Simulation summary

Formula & Space group & Case & experiment & Theory & Result \\
\hline
Ir4CoAl5 & P4/mmm & - & - & PBEsol & optical reflectivity at a wavelength of 589 nm 50.00 %; refractive index at 589 nm 2.872; extinction coefficient at 589 nm 2.826; refractive index at 193 nm 2.562; extinction coefficient at 193 nm 1.531 \\
UCdO4 & R-3m & - & - & PBEsol+D3(BJ) & lowest optical phonon frequency at Γ (imaginary shown as negative) 94.86 cm-1; average high-frequency dielectric constant 7.294; n_avg (long-wavelength limit, mean over directions) 2.701; extraordinary minus ordinary refractive index -0.195 \\
Sr2Ta2O7 & Cmc21 & +1% biaxial strain in the (001) plane & unstrained Sr2Ta2O7 (Cmc21): volume = 13.84 Å³/atom (diffraction) & r2SCAN & volume per atom 14.3 Å^3/atom \\
Al6BAs7 & R3m & biaxially strained by +1.5% in the (0001) plane & - & HSE06 & calculated minimum direct band gap 1.005 eV; strain energy 5.293 meV per atom; average in-plane stress (tensile positive) 2.494 GPa \\
Pb3HgS3Se & R3m & - & - & TASK & directionally averaged hole effective mass (harmonic mean) 0.526 m_e \\
Ba2Pd4AuP3 & P-4m2 & - & - & AM05 & volume per atom 19.2 Å^3/atom \\
Zr3Ru3Si2Ge & P-6 & - & - & PBEsol+DMFT & maximum PM-phase persistent d-shell moment 0.115 Bohr magnetons; maximum equal-time d-shell moment 1.483 Bohr magnetons; quasi-particle mass in units of the bare band mass 1.087 \\
PdTe & Fm-3m & - & PdTe (P63/mmc): formation enthalpy = -9 kcal/mol (298 K) & PET-OMAD-S (machine-learned potential) & enthalpy of formation -0.26 eV atom⁻¹ \\
Cu2FeAlO4 & P-3m1 & - & - & CHGNet 0.3.0 (machine-learned potential) & volume per atom 10.8 Å^3/atom \\
epsilon-Bi2O3 & - & - & Bi2O3 (β, tetragonal, P-421c): band gap = 2.58 eV & HSE06 & calculated minimum direct band gap 3.284 eV; median photon energy hν for optical transitions 7.061 eV \\
Pb3CdSe4 & P4/mmm & -1.5% uniaxial strain along [110] & - & r2SCAN & volume per atom 27.7 Å^3/atom \\
AuAgPd2In2 & P3m1 & biaxially strained by +2% in the (0001) plane & - & PET-OMat-S (machine-learned potential) & strain energy 8.171 meV per atom; average in-plane stress (tensile positive) 3.542 GPa \\
SbI3 & C2/m & keeping the RuI3 lattice & unstrained SbI3 (R-3): band gap = 2.1 eV (single crystal, 295 K, optical absorption) & HSE06 & calculated energy band gap 1.76 eV \\
FeWO4Cl & Pmmn & ↑↓↑↓ spin order & - & r2SCAN+rVV10 & calculated energy band gap 2.05 eV \\
Y3Au2Pd3 & P-62m & - & - & PBEsol & density of states within about 0.2 eV of the Fermi energy 0.425 states/eV per atom \\
MgMnGe & P4/nmm & - & - & PBEsol & enthalpy of formation -0.21 eV atom⁻¹ \\
Sr2ZrPt3Sb4 & P-4m2 & (001) biaxial strain, ε∥ = +2.4%, ε⊥ = 0 & - & r2SCAN & average nearest-neighbor distance 2.927 Å; shortest bond length from Pt to its first coordination sphere 2.721 Å; longest Pt bond length in the first coordination shell 2.868 Å \\
CoNi3PtGe & P3m1 & on the lattice of CoNi3SiGe & - & PBEsol & average nearest-neighbor distance 2.333 Å; average distance from the Pt site to its 11 nearest neighbors 2.550 Å \\
C12H12Sb2S2 & P-1 & at p = 3 GPa & - & HSE06+D3 & volume per atom 10.9 Å^3/atom \\
Cs2AlGaC4O12 & P-1 & -1% strain applied along the [100] axis & - & r2SCAN & longest Cs bond length in the first coordination shell 3.081 Å; avg. transverse strain εT 0.289 % \\
RbCdInI4Br2 & C2 & biaxially strained by +1.5% in the (001) plane & - & PET-MAD-S 1.6 (machine-learned potential) & volume per atom 42.7 Å^3/atom \\
B4 MgSe & - & - & - & HSE06 & electron effective mass m* 0.21 m_e \\
ZnGa2SeTe3 & P1 & P1 order with 50% unlike pairs & - & HSE06 & volume per atom 29.2 Å^3/atom \\
Pt3Rh2Al & Cmmm & on the lattice of Pt3Cu2Al & - & HISS & calculated energy band gap 0.00 eV \\